## zinc-blende BeS (F-43m)
revPBE results
calculated energy band gap: 3.3 eV
lab value: band gap = 5.5 eV

## Ba2InSbSe5 (Cmc2_1)
PBE0 results
calculated energy band gap: 2.1 eV
lab value: band gap = 1.92 eV (powder)

## KAg2PS4 (I-42m), using the r²SCAN-relaxed structure
DD-RSH-CAM with spin-orbit coupling results
calculated energy band gap: 3.0 eV
lab value: optical gap = 2.92 eV (at an unstated temperature, from a Tauc plot)

## HgCl (I4/mmm), on the r2SCAN+rVV10 structure
an optimally tuned hybrid with spin-orbit coupling results
calculated energy band gap: 4.1 eV
lab value: band gap = 3.5 eV